Relaxed structures from a DFT study of interstitial Ti in MoTe2 (P63/mmc)

They can include metastable forms and reference structures, such as a clean host or a free molecule. Learned potentials proposed many of the starting structures, and made any amorphous part.

A periodic cell (Mo18Te36Ti), relaxed in HSE06:
55
Lattice="10.6266 0 0 5.3133 9.2029 0 0 0 14.1809" pbc="T T T"
Te 10.628 4.216 1.634
Te 8.961 7.098 1.628
Te 12.316 7.109 1.607
Te 7.103 4.103 1.748
Te 1.809 1.048 1.783
Te 5.317 1.001 1.778
Te 8.82 1.062 1.782
Te 3.527 4.105 1.772
Te 5.328 7.105 1.783
Mo 3.577 2.067 3.528
Mo 7.043 2.084 3.527
Mo 10.632 2.424 3.529
Mo 5.324 5.051 3.529
Mo 8.889 5.136 3.528
Mo 12.344 5.167 3.529
Mo 7.419 7.995 3.527
Mo 13.835 7.986 3.528
Mo 10.645 8.093 3.527
Ti 15.933 9.195 3.529
Te 1.809 1.047 5.274
Te 5.319 1 5.277
Te 8.82 1.061 5.274
Te 3.527 4.104 5.286
Te 7.104 4.101 5.309
Te 5.328 7.105 5.275
Te 10.628 4.217 5.423
Te 8.961 7.098 5.428
Te 12.317 7.109 5.449
Te 3.542 2.044 8.847
Te 7.081 2.044 8.848
Te 5.312 5.11 8.847
Te 10.626 2.044 8.851
Te 8.85 5.11 8.856
Te 12.4 5.111 8.855
Te 7.083 8.181 8.85
Te 10.626 8.184 8.856
Te 14.171 8.183 8.852
Mo 1.776 1.028 10.621
Mo 5.315 1.031 10.622
Mo 8.857 1.03 10.622
Mo 3.549 4.09 10.62
Mo 7.082 4.09 10.621
Mo 10.63 4.092 10.621
Mo 5.319 7.159 10.62
Mo 8.857 7.163 10.621
Mo 12.404 7.163 10.621
Te 3.542 2.045 12.395
Te 7.081 2.045 12.396
Te 10.626 2.044 12.392
Te 5.311 5.111 12.394
Te 8.85 5.109 12.386
Te 12.401 5.11 12.386
Te 7.082 8.181 12.391
Te 10.627 8.183 12.388
Te 14.172 8.181 12.39

A periodic cell (Mo18Te36Ti, charge -1, net moment 1 μB), relaxed in HSE06:
55
Lattice="10.6266 0 0 5.3133 9.2029 0 0 0 14.1809" pbc="T T T"
Te 1.775 1.014 1.798
Te 5.312 1.022 1.803
Te 8.856 1.025 1.8
Te 3.533 4.084 1.802
Te 7.075 4.092 1.804
Te 10.62 4.081 1.803
Te 5.311 7.162 1.804
Te 8.85 7.153 1.801
Te 12.396 7.156 1.811
Mo 3.537 2.038 3.574
Mo 7.08 2.039 3.572
Mo 10.626 2.032 3.573
Mo 5.297 5.11 3.574
Mo 8.847 5.107 3.573
Mo 12.388 5.099 3.573
Mo 7.082 8.173 3.575
Mo 10.614 8.175 3.574
Mo 14.165 8.183 3.574
Te 1.775 1.015 5.35
Te 5.314 1.022 5.344
Te 8.856 1.026 5.346
Te 3.533 4.085 5.345
Te 7.075 4.091 5.343
Te 10.621 4.081 5.342
Te 5.31 7.161 5.344
Te 8.851 7.151 5.348
Te 12.396 7.153 5.336
Te 10.732 8.165 8.702
Te 8.99 5.124 8.81
Te 5.16 5.23 8.823
Te 12.314 5.209 8.787
Te 14.115 8.245 8.792
Te 7.225 2.049 8.931
Te 10.729 2.056 8.889
Te 3.681 2.1 8.98
Te 7.137 8.107 9.014
Mo 5.517 0.719 10.663
Mo 1.841 1.049 10.665
Mo 9.026 0.97 10.665
Mo 5.618 3.283 10.665
Mo 10.759 4.104 10.666
Mo 3.299 4.354 10.665
Ti 7.184 5.646 10.662
Mo 9.23 7.242 10.662
Mo 12.38 7.204 10.664
Mo 5.067 7.261 10.664
Te 3.681 2.1 12.349
Te 7.138 8.105 12.312
Te 7.224 2.047 12.399
Te 10.73 2.055 12.442
Te 8.989 5.124 12.517
Te 5.161 5.23 12.504
Te 12.314 5.209 12.543
Te 14.115 8.242 12.536
Te 10.729 8.164 12.624

A periodic cell (Mo18Te36Ti, charge -2), relaxed in HSE06:
55
Lattice="10.6266 0 0 5.3133 9.2029 0 0 0 14.1809" pbc="T T T"
Te 1.778 1.013 1.797
Te 5.315 1.022 1.801
Te 8.857 1.025 1.795
Te 3.533 4.084 1.8
Te 7.076 4.093 1.803
Te 10.619 4.081 1.8
Te 5.311 7.162 1.802
Te 8.852 7.153 1.797
Te 12.397 7.156 1.809
Mo 3.541 2.038 3.574
Mo 7.083 2.039 3.572
Mo 10.626 2.032 3.573
Mo 5.296 5.111 3.574
Mo 8.848 5.109 3.573
Mo 12.388 5.098 3.572
Mo 7.084 8.171 3.575
Mo 10.614 8.175 3.575
Mo 14.166 8.185 3.574
Te 1.777 1.014 5.35
Te 5.316 1.023 5.347
Te 3.533 4.085 5.347
Te 7.076 4.091 5.344
Te 10.621 4.081 5.344
Te 5.31 7.162 5.346
Te 12.397 7.153 5.338
Te 8.856 1.026 5.351
Te 8.852 7.151 5.353
Te 10.725 8.169 8.701
Te 8.987 5.117 8.828
Te 5.143 5.234 8.825
Te 12.297 5.196 8.789
Te 14.097 8.252 8.816
Te 10.755 2.039 8.879
Te 3.705 2.098 8.977
Te 7.256 2.091 8.96
Te 7.137 8.101 9.015
Mo 5.544 0.716 10.663
Mo 1.859 1.045 10.665
Mo 9.06 1.004 10.665
Mo 5.598 3.292 10.665
Mo 10.759 4.068 10.666
Mo 3.282 4.351 10.666
Ti 7.141 5.637 10.659
Mo 12.333 7.174 10.663
Mo 5.067 7.259 10.664
Mo 9.227 7.253 10.663
Te 7.137 8.099 12.311
Te 3.704 2.1 12.354
Te 7.253 2.086 12.371
Te 10.754 2.039 12.453
Te 8.983 5.117 12.497
Te 5.146 5.236 12.502
Te 12.296 5.198 12.541
Te 14.097 8.248 12.512
Te 10.722 8.169 12.626

A periodic cell (Mo18Te36Ti, charge +1, net moment 1 μB), relaxed in HSE06:
55
Lattice="10.6266 0 0 5.3133 9.2029 0 0 0 14.1809" pbc="T T T"
Te 10.635 4.226 1.626
Te 8.971 7.104 1.617
Te 12.328 7.12 1.587
Te 5.308 0.991 1.742
Te 1.815 1.049 1.784
Te 8.816 1.064 1.786
Te 3.513 4.097 1.751
Te 7.096 4.095 1.762
Te 5.328 7.1 1.786
Mo 6.997 2.049 3.527
Mo 3.609 2.071 3.528
Mo 10.639 2.438 3.528
Mo 5.283 5.031 3.528
Mo 8.899 5.146 3.528
Mo 12.358 5.182 3.528
Mo 7.434 7.994 3.527
Mo 13.828 7.984 3.527
Mo 10.66 8.111 3.527
Ti 15.932 9.194 3.528
Te 1.815 1.049 5.271
Te 5.309 0.99 5.311
Te 8.816 1.063 5.27
Te 3.513 4.096 5.305
Te 7.097 4.093 5.293
Te 5.328 7.1 5.269
Te 10.636 4.226 5.43
Te 8.971 7.104 5.437
Te 12.328 7.12 5.468
Te 5.311 5.109 8.849
Te 3.542 2.044 8.85
Te 7.081 2.044 8.851
Te 10.626 2.044 8.853
Te 8.848 5.109 8.859
Te 12.4 5.112 8.858
Te 7.083 8.181 8.852
Te 10.626 8.184 8.859
Te 14.172 8.183 8.855
Mo 1.775 1.027 10.622
Mo 5.316 1.031 10.623
Mo 8.858 1.031 10.623
Mo 3.55 4.09 10.621
Mo 7.08 4.09 10.622
Mo 10.63 4.092 10.622
Mo 5.32 7.158 10.621
Mo 8.857 7.163 10.622
Mo 12.405 7.164 10.622
Te 3.541 2.045 12.394
Te 7.081 2.045 12.395
Te 10.626 2.045 12.392
Te 5.311 5.11 12.393
Te 8.849 5.109 12.385
Te 12.401 5.111 12.384
Te 7.082 8.18 12.391
Te 10.627 8.183 12.386
Te 14.173 8.182 12.389

A periodic cell (Mo18Te36Ti, charge +4), relaxed in DD-RSH-CAM with forces of up to 0.11 eV/Å left:
55
Lattice="10.6266 0 0 5.3133 9.2029 0 0 0 14.1809" pbc="T T T"
Ti 10.618 0.008 0.057
Te 3.541 4.096 1.747
Te 7.092 4.099 1.719
Te 10.633 4.122 1.746
Te 1.813 1.045 1.762
Te 5.312 1.026 1.751
Te 8.811 1.049 1.764
Te 5.315 7.117 1.763
Te 8.884 7.153 1.752
Te 12.377 7.152 1.752
Mo 3.553 2.056 3.521
Mo 7.062 2.074 3.514
Mo 10.625 2.07 3.508
Mo 5.324 5.086 3.514
Mo 8.839 5.101 3.525
Mo 12.403 5.112 3.535
Mo 7.103 8.168 3.513
Mo 10.63 8.191 3.54
Mo 14.142 8.165 3.515
Te 1.77 1.027 5.289
Te 5.318 1.045 5.315
Te 8.854 1.032 5.284
Te 3.556 4.094 5.312
Te 7.082 4.093 5.319
Te 10.626 4.089 5.307
Te 5.317 7.157 5.287
Te 8.852 7.16 5.31
Te 12.407 7.166 5.32
Te 3.535 2.038 8.848
Te 7.086 2.042 8.859
Te 10.623 2.05 8.881
Te 5.313 5.104 8.857
Te 8.863 5.114 8.866
Te 12.378 5.112 8.869
Te 7.09 8.17 8.88
Te 10.62 8.153 8.868
Te 14.165 8.175 8.88
Mo 1.796 1.036 10.646
Mo 5.311 1.014 10.631
Mo 3.538 4.09 10.634
Mo 7.098 4.099 10.644
Mo 5.317 7.128 10.647
Mo 8.838 1.036 10.652
Mo 10.618 4.108 10.669
Mo 8.867 7.139 10.667
Mo 12.392 7.15 10.661
Te 3.558 2.049 12.416
Te 7.059 2.048 12.417
Te 10.629 2.054 12.417
Te 5.308 5.085 12.421
Te 12.403 5.106 12.427
Te 7.088 8.171 12.417
Te 10.627 8.18 12.423
Te 14.164 8.167 12.413
Te 8.843 5.104 12.452

A periodic cell (Mo18Te36Ti, charge +4, net moment 2 μB), relaxed in DD-RSH-CAM:
55
Lattice="10.6266 0 0 5.3133 9.2029 0 0 0 14.1809" pbc="T T T"
Ti 15.928 9.188 0.018
Te 5.308 1.022 1.83
Te 3.536 4.089 1.831
Te 7.088 4.091 1.818
Te 10.628 4.109 1.844
Te 8.87 7.157 1.841
Te 12.389 7.157 1.84
Te 1.776 1.05 1.891
Te 8.854 1.067 1.883
Te 5.331 7.13 1.871
Mo 3.556 2.052 3.617
Mo 7.057 2.056 3.611
Mo 5.311 5.084 3.608
Mo 8.842 5.108 3.624
Mo 12.402 5.112 3.627
Mo 7.102 8.17 3.633
Mo 10.627 8.188 3.626
Mo 14.153 8.173 3.62
Mo 10.624 2.079 3.652
Te 1.784 1.031 5.396
Te 5.317 1.033 5.396
Te 8.843 1.031 5.388
Te 3.551 4.091 5.394
Te 7.078 4.088 5.393
Te 10.629 4.116 5.406
Te 5.314 7.147 5.381
Te 8.864 7.159 5.397
Te 12.407 7.167 5.394
Te 3.537 2.04 8.777
Te 7.075 2.046 8.775
Te 10.625 2.056 8.789
Te 5.311 5.091 8.77
Te 8.864 5.115 8.787
Te 12.385 5.111 8.782
Te 7.097 8.171 8.784
Te 10.621 8.169 8.778
Te 14.154 8.171 8.78
Mo 1.789 1.031 10.545
Mo 5.314 1.016 10.546
Mo 8.837 1.035 10.537
Mo 3.538 4.093 10.546
Mo 7.096 4.095 10.55
Mo 5.318 7.129 10.524
Mo 10.63 4.112 10.569
Mo 12.38 7.15 10.558
Mo 8.88 7.15 10.566
Te 3.549 2.046 12.33
Te 7.071 2.046 12.331
Te 10.615 2.053 12.304
Te 5.312 5.096 12.329
Te 12.403 5.112 12.345
Te 7.085 8.151 12.293
Te 10.63 8.183 12.345
Te 14.162 8.159 12.278
Te 8.852 5.11 12.355

A periodic cell (Mo18Te36Ti, charge +3, net moment 1 μB), relaxed in DD-RSH-CAM:
55
Lattice="10.6266 0 0 5.3133 9.2029 0 0 0 14.1809" pbc="T T T"
Ti 15.924 9.194 0.028
Te 1.795 1.045 1.831
Te 5.306 1.024 1.776
Te 8.833 1.074 1.82
Te 3.536 4.09 1.774
Te 7.087 4.095 1.762
Te 10.63 4.113 1.781
Te 5.339 7.117 1.818
Te 8.874 7.156 1.782
Te 12.386 7.157 1.78
Mo 5.311 5.081 3.549
Mo 14.155 8.175 3.549
Mo 3.557 2.057 3.557
Mo 7.055 2.062 3.55
Mo 10.624 2.076 3.574
Mo 8.845 5.108 3.558
Mo 12.401 5.112 3.561
Mo 7.105 8.167 3.57
Mo 10.626 8.188 3.563
Te 1.78 1.031 5.338
Te 5.314 1.034 5.344
Te 8.844 1.031 5.328
Te 3.547 4.093 5.343
Te 7.079 4.089 5.342
Te 10.628 4.108 5.346
Te 5.312 7.149 5.326
Te 8.865 7.157 5.345
Te 12.41 7.168 5.337
Te 3.536 2.039 8.831
Te 7.075 2.047 8.827
Te 10.627 2.056 8.842
Te 5.313 5.095 8.827
Te 8.864 5.115 8.841
Te 12.388 5.11 8.835
Te 7.097 8.171 8.841
Te 10.623 8.166 8.834
Te 14.158 8.171 8.837
Mo 1.787 1.029 10.611
Mo 5.314 1.016 10.609
Mo 8.836 1.037 10.6
Mo 3.539 4.092 10.611
Mo 7.094 4.094 10.615
Mo 10.631 4.113 10.63
Mo 5.318 7.129 10.597
Mo 8.879 7.148 10.629
Mo 12.381 7.146 10.62
Te 14.153 8.163 12.338
Te 3.551 2.045 12.388
Te 7.068 2.046 12.389
Te 10.61 2.061 12.359
Te 5.311 5.093 12.39
Te 8.851 5.108 12.411
Te 12.405 5.11 12.402
Te 7.091 8.15 12.357
Te 10.632 8.182 12.399

A periodic cell (Mo18Te36Ti, charge +2, net moment 2 μB), relaxed in DD-RSH-CAM:
55
Lattice="10.6266 0 0 5.3133 9.2029 0 0 0 14.1809" pbc="T T T"
Te 5.315 1.029 1.81
Te 3.544 4.096 1.807
Te 7.088 4.097 1.798
Te 10.629 4.099 1.814
Te 8.861 7.162 1.815
Te 12.399 7.163 1.816
Te 1.802 1.043 1.881
Te 8.826 1.044 1.876
Te 5.316 7.13 1.878
Mo 3.563 2.062 3.591
Mo 7.059 2.065 3.589
Mo 10.622 2.067 3.613
Mo 5.314 5.084 3.589
Mo 8.848 5.11 3.587
Mo 12.398 5.112 3.588
Mo 7.101 8.168 3.615
Mo 10.624 8.184 3.589
Mo 14.148 8.171 3.616
Te 1.786 1.036 5.372
Te 5.317 1.03 5.372
Te 8.843 1.037 5.374
Te 3.546 4.097 5.372
Te 7.087 4.096 5.374
Te 10.628 4.108 5.372
Te 5.315 7.146 5.375
Te 8.869 7.154 5.374
Te 12.389 7.156 5.376
Te 3.55 2.046 8.799
Te 7.07 2.048 8.8
Te 10.624 2.057 8.799
Te 5.312 5.095 8.802
Te 8.853 5.107 8.801
Te 12.394 5.106 8.802
Te 7.097 8.166 8.8
Te 10.622 8.173 8.803
Te 14.153 8.167 8.802
Mo 1.791 1.031 10.558
Mo 5.315 1.018 10.585
Mo 8.839 1.035 10.559
Mo 3.541 4.091 10.586
Mo 7.091 4.092 10.588
Mo 10.625 4.119 10.585
Mo 5.318 7.136 10.561
Mo 8.88 7.138 10.585
Mo 12.376 7.141 10.583
Te 10.624 2.073 12.296
Te 7.112 8.158 12.298
Te 14.138 8.16 12.292
Te 3.541 2.039 12.358
Te 7.078 2.041 12.359
Te 5.311 5.103 12.36
Te 8.851 5.106 12.376
Te 12.395 5.106 12.367
Te 10.625 8.174 12.365
Ti 0 0 14.179

A periodic cell (Mo18Te36Ti, charge +1, net moment 3 μB), relaxed in DD-RSH-CAM:
{"group": "P-1", "cell": {"a": 10.627, "b": 10.627, "c": 14.181, "alpha": 90.0, "beta": 90.0, "gamma": 120.0}, "sites": [["Mo", "2i", 0.1113, 0.0552, 0.7541], ["Mo", "2i", 0.1132, 0.3845, 0.7573], ["Mo", "2i", 0.1133, 0.728, 0.7571], ["Mo", "2i", 0.224, 0.2763, 0.246], ["Mo", "2i", 0.2245, 0.9478, 0.2463], ["Mo", "2i", 0.2271, 0.6137, 0.243], ["Mo", "2i", 0.4445, 0.0555, 0.7539], ["Mo", "2i", 0.4449, 0.3883, 0.754], ["Mo", "2i", 0.4473, 0.7239, 0.7537], ["Te", "2i", 0.1116, 0.0556, 0.3716], ["Te", "2i", 0.1117, 0.0552, 0.1207], ["Te", "2i", 0.1126, 0.7232, 0.3654], ["Te", "2i", 0.1126, 0.3892, 0.3655], ["Te", "2i", 0.1129, 0.3876, 0.1195], ["Te", "2i", 0.1131, 0.7247, 0.1196], ["Te", "2i", 0.2218, 0.6112, 0.6351], ["Te", "2i", 0.2221, 0.2773, 0.6288], ["Te", "2i", 0.2221, 0.9451, 0.6284], ["Te", "2i", 0.2232, 0.6119, 0.88], ["Te", "2i", 0.2237, 0.948, 0.8813], ["Te", "2i", 0.2239, 0.2757, 0.8812], ["Te", "2i", 0.445, 0.0555, 0.1206], ["Te", "2i", 0.4451, 0.7225, 0.3713], ["Te", "2i", 0.4452, 0.3892, 0.3716], ["Te", "2i", 0.4452, 0.3889, 0.1207], ["Te", "2i", 0.4455, 0.0553, 0.3723], ["Te", "2i", 0.4477, 0.7237, 0.1192], ["Ti", "1g", 0, 0.5, 0.5]]}

A periodic cell (Mo18Te36Ti), relaxed in DD-RSH-CAM:
55
Lattice="10.6266 0 0 5.3133 9.2029 0 0 0 14.1809" pbc="T T T"
Te 10.628 4.216 1.629
Te 8.96 7.099 1.622
Te 12.318 7.11 1.599
Te 7.104 4.103 1.744
Te 1.81 1.049 1.778
Te 5.318 1 1.774
Te 8.819 1.064 1.776
Te 3.526 4.106 1.769
Te 5.329 7.103 1.777
Mo 3.576 2.067 3.528
Mo 7.043 2.084 3.527
Mo 10.632 2.425 3.529
Mo 5.324 5.052 3.53
Mo 8.89 5.136 3.528
Mo 12.342 5.169 3.529
Mo 7.419 7.995 3.527
Mo 13.833 7.985 3.528
Mo 10.646 8.091 3.527
Ti 15.932 9.194 3.529
Te 1.811 1.048 5.28
Te 5.319 0.999 5.279
Te 8.818 1.063 5.28
Te 3.526 4.105 5.289
Te 7.105 4.101 5.313
Te 5.329 7.103 5.281
Te 10.628 4.216 5.429
Te 8.96 7.099 5.434
Te 12.319 7.11 5.457
Te 3.542 2.044 8.843
Te 7.081 2.044 8.844
Te 10.625 2.043 8.847
Te 5.311 5.11 8.842
Te 7.083 8.181 8.846
Te 14.171 8.183 8.848
Te 8.849 5.11 8.852
Te 12.4 5.111 8.851
Te 10.626 8.184 8.852
Mo 1.776 1.028 10.621
Mo 5.315 1.031 10.622
Mo 8.857 1.03 10.623
Mo 3.55 4.09 10.62
Mo 7.082 4.09 10.621
Mo 10.63 4.092 10.621
Mo 5.319 7.158 10.62
Mo 8.857 7.163 10.621
Mo 12.405 7.164 10.621
Te 3.541 2.045 12.4
Te 7.081 2.045 12.4
Te 10.626 2.044 12.396
Te 5.311 5.111 12.398
Te 8.85 5.109 12.39
Te 12.401 5.11 12.389
Te 7.082 8.181 12.395
Te 10.626 8.183 12.392
Te 14.172 8.181 12.394

A periodic cell (Mo18Te36Ti, charge -1, net moment 1 μB), relaxed in DD-RSH-CAM with forces of up to 0.13 eV/Å left:
55
Lattice="10.6266 0 0 5.3133 9.2029 0 0 0 14.1809" pbc="T T T"
Te 1.776 1.014 1.793
Te 5.313 1.023 1.8
Te 8.857 1.026 1.795
Te 3.533 4.084 1.798
Te 7.075 4.093 1.8
Te 10.62 4.082 1.799
Te 5.312 7.162 1.8
Te 8.85 7.153 1.797
Te 12.397 7.156 1.808
Mo 3.537 2.038 3.574
Mo 7.08 2.04 3.572
Mo 10.626 2.032 3.573
Mo 5.297 5.111 3.574
Mo 8.847 5.107 3.573
Mo 12.387 5.098 3.573
Mo 7.082 8.174 3.575
Mo 10.614 8.175 3.574
Mo 14.165 8.183 3.574
Te 5.314 1.023 5.348
Te 3.533 4.085 5.349
Te 7.075 4.091 5.346
Te 10.621 4.081 5.346
Te 5.311 7.162 5.348
Te 12.397 7.153 5.34
Te 1.776 1.016 5.355
Te 8.856 1.026 5.351
Te 8.851 7.151 5.352
Te 10.732 8.165 8.697
Te 8.989 5.122 8.796
Te 5.165 5.229 8.814
Te 12.317 5.208 8.779
Te 14.117 8.241 8.783
Te 7.226 2.052 8.925
Te 10.724 2.058 8.885
Te 3.677 2.098 8.976
Te 7.136 8.109 9.011
Mo 5.518 0.721 10.663
Mo 9.019 0.962 10.665
Mo 1.837 1.051 10.665
Mo 5.617 3.282 10.665
Mo 10.758 4.114 10.666
Mo 3.302 4.355 10.666
Ti 7.188 5.639 10.662
Mo 9.229 7.241 10.662
Mo 12.38 7.202 10.664
Mo 5.07 7.258 10.664
Te 7.137 8.107 12.314
Te 3.677 2.098 12.353
Te 7.224 2.051 12.406
Te 10.725 2.058 12.447
Te 8.988 5.122 12.532
Te 5.166 5.229 12.513
Te 14.117 8.238 12.545
Te 12.318 5.209 12.551
Te 10.729 8.164 12.629

A periodic cell (Mo18Te36Ti, charge -2), relaxed in DD-RSH-CAM:
55
Lattice="10.6266 0 0 5.3133 9.2029 0 0 0 14.1809" pbc="T T T"
Te 1.778 1.013 1.793
Te 5.315 1.022 1.796
Te 8.857 1.026 1.79
Te 3.534 4.084 1.796
Te 7.076 4.093 1.799
Te 10.618 4.081 1.796
Te 5.311 7.163 1.798
Te 8.852 7.154 1.792
Te 12.397 7.157 1.806
Mo 3.541 2.038 3.574
Mo 7.083 2.039 3.572
Mo 10.626 2.031 3.573
Mo 5.296 5.112 3.574
Mo 8.848 5.109 3.573
Mo 12.387 5.098 3.571
Mo 7.084 8.171 3.575
Mo 10.614 8.175 3.575
Mo 14.166 8.186 3.574
Te 7.076 4.092 5.348
Te 10.62 4.081 5.348
Te 12.397 7.153 5.342
Te 1.777 1.015 5.355
Te 5.317 1.023 5.351
Te 8.856 1.027 5.356
Te 3.533 4.085 5.351
Te 5.31 7.163 5.351
Te 8.852 7.151 5.357
Te 10.723 8.17 8.696
Te 8.988 5.115 8.814
Te 5.146 5.233 8.817
Te 12.299 5.196 8.785
Te 14.098 8.25 8.809
Te 10.752 2.04 8.875
Te 3.702 2.096 8.971
Te 7.258 2.093 8.955
Te 7.137 8.102 9.013
Mo 5.543 0.718 10.663
Mo 1.858 1.049 10.666
Mo 9.058 1 10.665
Mo 5.596 3.292 10.665
Mo 10.756 4.072 10.666
Mo 3.284 4.349 10.667
Ti 7.146 5.632 10.659
Mo 12.334 7.175 10.663
Mo 5.068 7.255 10.664
Mo 9.228 7.251 10.663
Te 7.136 8.101 12.312
Te 3.702 2.098 12.36
Te 7.254 2.088 12.376
Te 10.751 2.041 12.457
Te 8.984 5.116 12.51
Te 5.149 5.235 12.509
Te 12.297 5.198 12.545
Te 14.098 8.245 12.519
Te 10.72 8.17 12.63

A periodic cell (Mo18Te36Ti, charge +1, net moment 1 μB), relaxed in DD-RSH-CAM:
55
Lattice="10.6266 0 0 5.3133 9.2029 0 0 0 14.1809" pbc="T T T"
Te 10.635 4.226 1.62
Te 8.97 7.104 1.611
Te 12.33 7.121 1.58
Te 5.309 0.99 1.739
Te 3.512 4.098 1.747
Te 1.817 1.05 1.779
Te 8.815 1.065 1.779
Te 7.097 4.095 1.757
Te 5.328 7.099 1.779
Mo 3.609 2.072 3.528
Mo 6.999 2.05 3.527
Mo 10.638 2.439 3.528
Mo 5.284 5.033 3.528
Mo 8.899 5.146 3.528
Mo 12.356 5.184 3.529
Mo 7.434 7.993 3.527
Mo 13.827 7.983 3.527
Mo 10.66 8.109 3.527
Ti 15.931 9.194 3.528
Te 5.309 0.989 5.315
Te 1.816 1.05 5.277
Te 8.815 1.064 5.277
Te 3.513 4.097 5.309
Te 7.097 4.093 5.298
Te 5.328 7.099 5.276
Te 10.636 4.226 5.436
Te 8.97 7.104 5.443
Te 12.33 7.121 5.475
Te 3.541 2.044 8.846
Te 7.081 2.044 8.846
Te 10.625 2.044 8.848
Te 5.311 5.109 8.844
Te 7.083 8.181 8.848
Te 8.848 5.109 8.855
Te 12.4 5.112 8.854
Te 10.626 8.184 8.856
Te 14.172 8.183 8.851
Mo 1.776 1.028 10.622
Mo 5.316 1.032 10.623
Mo 8.858 1.031 10.623
Mo 3.55 4.09 10.621
Mo 7.08 4.089 10.622
Mo 10.63 4.092 10.621
Mo 5.32 7.157 10.621
Mo 8.857 7.163 10.622
Mo 12.406 7.164 10.622
Te 3.541 2.045 12.399
Te 7.08 2.044 12.4
Te 10.626 2.044 12.396
Te 5.311 5.11 12.398
Te 8.848 5.108 12.389
Te 12.401 5.11 12.388
Te 7.082 8.18 12.395
Te 10.627 8.183 12.389
Te 14.173 8.182 12.393

A periodic cell (Mo18Te36Ti), relaxed in HSE06 with forces of up to 0.14 eV/Å left:
55
Lattice="10.6266 0 0 5.3133 9.2029 0 0 0 14.1809" pbc="T T T"
Te 1.772 1.025 1.787
Te 5.31 1.026 1.795
Te 8.86 1.028 1.795
Te 3.542 4.091 1.786
Te 7.085 4.095 1.789
Te 10.629 4.092 1.785
Te 5.315 7.16 1.789
Te 8.854 7.16 1.789
Te 12.398 7.157 1.794
Mo 3.534 2.043 3.56
Mo 7.079 2.042 3.56
Mo 10.627 2.043 3.56
Mo 5.306 5.108 3.56
Mo 8.853 5.106 3.559
Mo 12.394 5.102 3.56
Mo 7.079 8.178 3.561
Mo 10.619 8.174 3.56
Mo 14.166 8.174 3.56
Te 1.773 1.026 5.335
Te 5.311 1.025 5.326
Te 8.861 1.027 5.325
Te 3.542 4.091 5.334
Te 7.085 4.095 5.33
Te 10.629 4.092 5.334
Te 5.314 7.16 5.332
Te 8.855 7.159 5.331
Te 12.398 7.156 5.325
Te 10.716 8.231 8.737
Te 7.087 1.931 8.752
Te 14.068 8.241 8.756
Te 3.56 2.037 8.896
Te 10.609 2.04 8.874
Te 5.277 5.102 8.907
Te 8.897 5.094 8.903
Te 12.395 5.131 8.892
Te 7.077 8.234 8.899
Mo 5.381 0.986 10.651
Mo 8.816 1.011 10.652
Mo 1.765 1.075 10.652
Mo 7.091 3.716 10.651
Mo 3.505 4.082 10.653
Mo 10.671 4.07 10.653
Ti 7.094 6.143 10.652
Mo 12.391 7.228 10.653
Mo 4.994 7.361 10.653
Mo 9.184 7.366 10.652
Te 3.56 2.036 12.406
Te 10.61 2.038 12.43
Te 5.278 5.101 12.398
Te 8.897 5.093 12.401
Te 12.396 5.13 12.414
Te 7.078 8.233 12.405
Te 14.067 8.242 12.549
Te 7.087 1.932 12.551
Te 10.716 8.231 12.567

A periodic cell (Mo18Te36Ti), relaxed in DD-RSH-CAM with forces of up to 0.15 eV/Å left:
55
Lattice="10.6266 0 0 5.3133 9.2029 0 0 0 14.1809" pbc="T T T"
Te 1.772 1.026 1.782
Te 5.31 1.026 1.792
Te 8.861 1.028 1.791
Te 3.542 4.091 1.782
Te 7.085 4.096 1.785
Te 10.629 4.091 1.781
Te 5.315 7.16 1.785
Te 8.854 7.16 1.785
Te 12.398 7.157 1.79
Mo 3.533 2.043 3.561
Mo 7.079 2.043 3.56
Mo 10.628 2.043 3.561
Mo 5.306 5.108 3.56
Mo 8.853 5.106 3.559
Mo 12.394 5.102 3.56
Mo 7.079 8.178 3.562
Mo 10.619 8.174 3.56
Mo 14.166 8.174 3.56
Te 1.773 1.026 5.34
Te 5.311 1.025 5.33
Te 8.861 1.027 5.329
Te 3.542 4.092 5.338
Te 7.085 4.096 5.334
Te 10.629 4.093 5.338
Te 5.315 7.16 5.336
Te 8.855 7.159 5.335
Te 12.398 7.156 5.329
Te 7.087 1.932 8.746
Te 10.715 8.23 8.731
Te 14.068 8.241 8.75
Te 3.561 2.036 8.894
Te 10.608 2.039 8.871
Te 5.275 5.102 8.902
Te 8.899 5.093 8.898
Te 12.395 5.132 8.889
Te 7.077 8.236 8.893
Mo 5.384 0.985 10.651
Mo 8.814 1.01 10.652
Mo 1.765 1.073 10.652
Mo 7.091 3.714 10.651
Mo 3.504 4.082 10.653
Mo 10.671 4.07 10.653
Ti 7.095 6.143 10.652
Mo 12.391 7.229 10.653
Mo 4.994 7.361 10.654
Mo 9.185 7.366 10.652
Te 3.562 2.035 12.409
Te 10.608 2.038 12.434
Te 5.276 5.1 12.403
Te 8.899 5.092 12.407
Te 12.396 5.132 12.418
Te 7.078 8.235 12.411
Te 7.087 1.933 12.557
Te 10.715 8.23 12.573
Te 14.067 8.242 12.554
